Calculated properties

GGA-PBEsol gives SnTi2O6 (space group C2) a calculated widest band gap in the vicinity of the Fermi level of 3.668 eV and a calculated E_LUMO − E_HOMO of 3.668 eV. Measurements on undoped SiO2 (P3121) find a band gap of 8.6 eV (XPS valence edge plus core-level electron energy loss onset). mBJ gives a neutral O vacancy (site 1 of 2) in SiO2 (space group Pna21) (24-atom cell) a calculated widest band gap in the vicinity of the Fermi level of 8.307 eV and a calculated E_LUMO − E_HOMO of 8.307 eV. PBEsol0 predicts that a neutral Sc interstitial in ScAlN2 (space group P3m1) (36-atom cell) has a calculated widest band gap in the vicinity of the Fermi level of 2.125 eV, a calculated E_LUMO − E_HOMO of 1.244 eV, a net spin magnetisation per cell of 1 Bohr magnetons and a highest spin moment of any atom of 0.221 Bohr magnetons. r²SCAN predicts that CdSb2TiS6 (space group R3) has a calculated widest band gap in the vicinity of the Fermi level of 1.012 eV and a calculated E_LUMO − E_HOMO of 1.012 eV. Measurements on CdZn3O4 (alloy, P63mc) find a band gap of 2.46 eV (film, near-band-edge luminescence). r²SCAN predicts that a neutral Cd vacancy (site 2 of 2) in CdZn3O4 (space group Cm) (32-atom cell) has a calculated widest band gap in the vicinity of the Fermi level of 0.820 eV and a calculated E_LUMO − E_HOMO of 0.000 eV. Experimentally, undoped ZnS (2H, P63mc) has a band gap of 3.91 eV (2 K, gap at Gamma). GGA-PBEsol predicts that Fe substituting for Zn in wurtzite ZnS (space group P63mc) (5.56% Fe) has a calculated widest band gap in the vicinity of the Fermi level of 1.019 eV and a calculated E_LUMO − E_HOMO of 0.000 eV. As measured, undoped HfO2 (monoclinic, P21/c) has a band gap of 5.7 eV. HSEsol predicts that a Ta_Hf center in baddeleyite-type HfO2 (dopant: Ta, 25%) has a calculated widest band gap in the vicinity of the Fermi level of 3.683 eV, a calculated E_LUMO − E_HOMO of 1.077 eV, a net spin magnetisation per cell of 1 Bohr magnetons and a highest spin moment of any atom of 0.669 Bohr magnetons. GGA-PBEsol gives Al2PAs (space group R3m) (+0.5% biaxial strain in the (0001) plane ({111} of the parent cubic lattice)) a calculated widest band gap in the vicinity of the Fermi level of 1.287 eV and a calculated E_LUMO − E_HOMO of 1.287 eV. Measurements on MgZn2O3 (alloy, P63mc) find a band gap of 3.99 eV (film, optical transmission). r²SCAN predicts that a V_O^0 center (site 5 of 6) in MgZn2O3 (space group P3m1) (cell size N_atoms = 36) has a calculated widest band gap in the vicinity of the Fermi level of 1.914 eV and a calculated E_LUMO − E_HOMO of 1.914 eV. Measurements on undoped CaF2 (Fm-3m) find an optical gap of 11.11 eV (single crystal, synchrotron normal-incidence reflectance). PBE0 predicts that a Sc_Ca center in CaF2 (space group I4/mmm) (+1% (001) epitaxial strain, dopant fraction 1/8) has a calculated widest band gap in the vicinity of the Fermi level of 7.373 eV, a calculated E_LUMO − E_HOMO of 2.240 eV, a net spin magnetisation per cell of 1 Bohr magnetons and a highest spin moment of any atom of 0.828 Bohr magnetons. HSE predicts that an In_Zn center (site 3 of 5) in CdZn5S6 (space group P3m1) (on 1 of 15 sublattice sites) has a calculated widest band gap in the vicinity of the Fermi level of 1.843 eV and a calculated E_LUMO − E_HOMO of 0.000 eV. BLYP predicts that a neutral As vacancy (site 5 of 5) in In6PAs5 (space group Cm) (36-atom cell) has a calculated widest band gap in the vicinity of the Fermi level of 0.287 eV and a calculated E_LUMO − E_HOMO of 0.000 eV. HSE06@PBE gives monoclinic ZnWO4 a calculated widest band gap in the vicinity of the Fermi level of 4.816 eV and a calculated E_LUMO − E_HOMO of 4.816 eV. Experiment gives Si0.5Ge0.5 (alloy, amorphous) an optical gap of 1.45 eV (film, hydrogenated a-Si,Ge:H, about 50 at.% Ge, glow discharge, Tauc plot). GFN1-xTB (tight binding) gives an As_Ge center in SiGe (space group Imm2) (+1.2% (110) epitaxial strain, dopant fraction 1/16) a calculated widest band gap in the vicinity of the Fermi level of 0.215 eV and a calculated E_LUMO − E_HOMO of 0.000 eV. HSE predicts that a Br_Se center in TiSnS3Se (space group P3m1) (on 1 of 4 sublattice sites) (remark: doubtful) has a calculated widest band gap in the vicinity of the Fermi level of 0.714 eV, a net spin magnetisation per cell of 0.500 Bohr magnetons and a highest spin moment of any atom of 0.163 Bohr magnetons. DFT-LDA predicts that W2Mo2SSe7 (space group Cm) has a calculated widest band gap in the vicinity of the Fermi level of 0.753 eV and a calculated E_LUMO − E_HOMO of 0.753 eV. LAK gives a neutral Sb-on-Te antisite (site 1 of 4) in a sheet of BiSb3Se2Te4 (20-atom cell) a calculated widest band gap in the vicinity of the Fermi level of 0.875 eV and a calculated E_LUMO − E_HOMO of 0.000 eV. GGA-PBEsol gives V substituting for Ti (site 1 of 2) in HfZrTi2O8 (space group Cm) (1 in 6) a calculated widest band gap in the vicinity of the Fermi level of 2.190 eV and a calculated E_LUMO − E_HOMO of 0.139 eV. Measurements on undoped BaTiO3 (perovskite, P4mm) find a band gap of 3.22 eV. GGA-PBE gives a V_Ba^0 center in tetragonal perovskite BaTiO3 (40-atom supercell at -1% (001) epitaxial strain) a calculated widest band gap in the vicinity of the Fermi level of 2.130 eV and a calculated E_LUMO − E_HOMO of 0.000 eV. GGA-PBE gives an Al_In center (site 1 of 3) in Sc5In3N8 (space group Cm) (on 1 of 6 sublattice sites) a calculated widest band gap in the vicinity of the Fermi level of 1.051 eV and a calculated E_LUMO − E_HOMO of 1.051 eV. HSEsol gives a Cu_Zn center (site 1 of 3) in MgCd3Zn4O8 (space group Cm) (dopant: Cu, 25%) a calculated widest band gap in the vicinity of the Fermi level of 1.805 eV, a calculated E_LUMO − E_HOMO of 1.805 eV, a net spin magnetisation per cell of 1 Bohr magnetons and a highest spin moment of any atom of 0.743 Bohr magnetons. HSE06@PBE gives Zr3Si3N8 (space group R3) a calculated widest band gap in the vicinity of the Fermi level of 3.868 eV and a calculated E_LUMO − E_HOMO of 3.868 eV. HSE06@PBE gives GaAl5N6 (space group Cm) a calculated widest band gap in the vicinity of the Fermi level of 4.902 eV and a calculated E_LUMO − E_HOMO of 4.902 eV. Experimentally, Mg0.25Zn0.75O (alloy, wurtzite, P63mc) has a band gap of 3.8 eV (film, 300 K, optical absorption). PBE0 gives MgZn3O4 (space group P3m1) a calculated widest band gap in the vicinity of the Fermi level of 3.754 eV and a calculated E_LUMO − E_HOMO of 3.754 eV. When GaP0.5As0.5 (alloy, F-43m) is measured, the band gap is 2.05 eV. r²SCAN gives CuAu-ordered Ga2PAs (space group P-4m2) a calculated widest band gap in the vicinity of the Fermi level of 1.550 eV and a calculated E_LUMO − E_HOMO of 1.550 eV. GFN1-xTB (tight binding) gives a V_Se^0 center in WMoS3Se (space group Cm) (cell size N_atoms = 36) (remark: doubtful: it relaxed to a cell whose proportions differ from the given one's by over 8%) a calculated widest band gap in the vicinity of the Fermi level of 0.867 eV and a calculated E_LUMO − E_HOMO of 0.867 eV. r²SCAN+rVV10 predicts that a V_Sn^0 center (next to 6 I) in Sn2BrI3 (space group P3m1) (cell size N_atoms = 24) has a calculated widest band gap in the vicinity of the Fermi level of 1.756 eV and a calculated E_LUMO − E_HOMO of 0.000 eV. r²SCAN gives a V_Ti^0 center (site 1 of 2) in CuFeTi2O6 (space group R3) (cell size N_atoms = 40) a calculated widest band gap in the vicinity of the Fermi level of 0.552 eV and a calculated E_LUMO − E_HOMO of 0.000 eV. GGA-PBEsol predicts that a Li_i^0 center in K2BrCl (space group P4/mmm) (cell size N_atoms = 32) (remark: doubtful: the moment doesn't fit the electron count, so bands are partly filled on this k-mesh) has a calculated widest band gap in the vicinity of the Fermi level of 4.466 eV and a calculated E_LUMO − E_HOMO of 0.000 eV. Experiment gives GeO2 (rutile, P42/mnm) a band gap of 4.68 eV. HSE gives alpha-cristobalite GeO2 a calculated widest band gap in the vicinity of the Fermi level of 5.324 eV and a calculated E_LUMO − E_HOMO of 5.324 eV. r²SCAN gives S substituting for N (next to 1 Si) in ZnSiN2 (space group R3m) (1 in 14) a calculated widest band gap in the vicinity of the Fermi level of 0.718 eV and a calculated E_LUMO − E_HOMO of 0.000 eV. Measurements on unstrained SnO2 (P42/mnm) find a band gap of 3.6 eV (300 K, optical). PBE+D3 gives rutile SnO2 (space group P42/mnm) ((001) biaxial strain, ε_∥ = +3%) a calculated widest band gap in the vicinity of the Fermi level of 1.035 eV and a calculated E_LUMO − E_HOMO of 1.035 eV.